Computed values

| Compound | Symmetry | Case | Method | Result | experimental value |
|---|---|---|---|---|---|
| SrPdIn6 | P4/mmm | (103) facet | r2SCAN+rVV10 | surface energy γ 0.82 J/m2 | - |
| calcite-type iron borate | - | - | r2SCAN meta-GGA | bulk modulus B 193 GPa | bulk modulus 200.1 GPa (rhombohedral calcite-type, low-pressure high-spin, single crystal, 298 K, single-crystal XRD) |
| NaAlSe2 | I4/mcm | - | r2SCAN meta-GGA | volume 23.1 Å3/atom | NaAlSe2 (C2/c): volume 24.88 Å³/atom (diffraction) |
| Tb2MnC4 | Ibam | - | r2SCAN meta-GGA | ωp,mid/ωp,max (principal values) 0.74; integrated solar absorptance A_sol of an optically flat surface 53 %; visible light transmission (VLT) at 200 nm film thickness 0.00 %; plasmonic figure of merit −ε′/ε″ at 555 nm 0.00; reflectance (555 nm) 41 %; ΔR between polarizations at 555 nm 15 points | - |